1. CuGe2O5 (space group P-1): MACE-MPA-0+D3(BJ) (machine-learned potential) (remark: without LO-TO splitting) highest zone-center phonon 759 cm-1
2. Ni2PdPtMn2 (space group P4/mmm): PET-OMat-S (machine-learned potential) (remark: without LO-TO splitting) highest zone-center phonon 241 cm-1
3. ordered In0.4Ga0.6As (space group Imm2): MACE-MPA-0 (machine-learned potential) (remark: without LO-TO splitting) highest zone-center phonon 239 cm-1 [observed: In0.4Ga0.6As (alloy, F-43m): highest zone-centre phonon = 260 cm⁻¹ (far-infrared reflectivity)]
4. kaliochalcite (KH3Cu2S2O10): SevenNet-0 (machine-learned potential) (remark: without LO-TO splitting) highest zone-center phonon 3447 cm-1
5. PdTa2 (space group I4/mcm): SOGGA (remark: without LO-TO splitting) highest zone-center phonon 341 cm-1
6. AlZnRh4Sc2 (space group P4/mmm): PBEsol (remark: without LO-TO splitting) highest zone-center phonon 348 cm-1
7. Ga4AlInN6 (space group Cmmm), +1.6% uniaxial strain along [001], other dimensions held: PET-OMat-S (machine-learned potential) (remark: without LO-TO splitting) highest zone-center phonon 643 cm-1
8. ordered MgSn0.75Ge0.25As2 (space group P1): PET-MAD-S 1.6 (machine-learned potential) (remark: without LO-TO splitting) highest zone-center phonon 299 cm-1
9. TiMoAuAl5 (space group Pmm2): HSE06 (remark: without LO-TO splitting) highest zone-center phonon 384 cm-1
10. RbMgNaTe2 (space group I-4m2): PET-MAD-S 1.6 (machine-learned potential) (remark: without LO-TO splitting) highest zone-center phonon 246 cm-1
11. KSbF6 (space group R-3): SevenNet-l3i5 (machine-learned potential) (remark: without LO-TO splitting) highest zone-center phonon 614 cm-1
12. Ga6Ca4O12S (space group I-43m): SevenNet-l3i5+D3(BJ) (machine-learned potential) (remark: without LO-TO splitting) highest zone-center phonon 729 cm-1
13. LiIBr2 (space group P63/mmc): PBEsol (remark: without LO-TO splitting) highest zone-center phonon 262 cm-1
14. SnAgCu4 (space group C2/m): PET-MAD-S 1.6 (machine-learned potential) (remark: doubtful: it relaxed to a cell whose proportions differ from the given one's by over 8%; without LO-TO splitting) highest zone-center phonon 203 cm-1
15. BaCu2S2 (space group I4/mmm), -0.75% uniaxial strain along [110]: vdW-DF-cx (remark: without LO-TO splitting) highest zone-center phonon 298 cm-1
16. TaZr2C2 (space group C2/c): HSE06 (remark: without LO-TO splitting) highest zone-center phonon 675 cm-1
17. Sc2BC2 (space group I4/mmm): LDA (remark: without LO-TO splitting) highest zone-center phonon 1343 cm-1
18. silver indium telluride (space group P3m1): PET-OMAD-S (machine-learned potential) (remark: without LO-TO splitting) highest zone-center phonon 182 cm-1 [observed: AgInTe2 (I-42d): highest zone-centre phonon = 168 cm⁻¹ (far-infrared reflectivity)]
19. TaAu3S3Te (space group R3m): r2SCAN (remark: without LO-TO splitting) highest zone-center phonon 387 cm-1
20. Ga3Rh2Fe (space group P4/mmm): PET-OMat-S (machine-learned potential) (remark: without LO-TO splitting) highest zone-center phonon 252 cm-1
21. CsPCl6 (space group F-43m): PBEsol (remark: without LO-TO splitting) highest zone-center phonon 437 cm-1
22. Sn4Ge2S3Te3 (space group P2/m): PET-MAD-S 1.6 (machine-learned potential) (remark: without LO-TO splitting) highest zone-center phonon 193 cm-1
23. Ga2Ag3 (space group P-3m1): PET-MAD-S 1.6 (machine-learned potential) (remark: without LO-TO splitting) highest zone-center phonon 207 cm-1
24. Sr2ZnN2O8 (space group C2/m): MACE-MPA-0 (machine-learned potential) (remark: without LO-TO splitting) highest zone-center phonon 936 cm-1
25. Sn3Ag2Ni (space group P3m1): MACE-MPA-0 (machine-learned potential) (remark: without LO-TO splitting) highest zone-center phonon 194 cm-1
26. AlFe14Mn (space group Cmmm): MACE-MPA-0 (machine-learned potential) (remark: without LO-TO splitting) highest zone-center phonon 355 cm-1
27. Bi2Tl2Ca (space group Cmcm): PET-MAD-S 1.6 (machine-learned potential) (remark: doubtful: it relaxed to a cell whose proportions differ from the given one's by over 8%; without LO-TO splitting) highest zone-center phonon 145 cm-1
28. ZrZnCu2Se4 (space group I-42m): SevenNet-0 (machine-learned potential) (remark: without LO-TO splitting) highest zone-center phonon 234 cm-1
29. CoRhAs2 (space group Pmc21): PBEsol (remark: without LO-TO splitting) highest zone-center phonon 285 cm-1
30. InZr4Hf (space group Cmmm): PBEsol (remark: without LO-TO splitting) highest zone-center phonon 187 cm-1
31. CuAuSb (space group F-43m): PBEsol (remark: without LO-TO splitting) highest zone-center phonon 155 cm-1
32. Cu2Ti4W2Ta (space group C2/m): PBEsol (remark: without LO-TO splitting) highest zone-center phonon 291 cm-1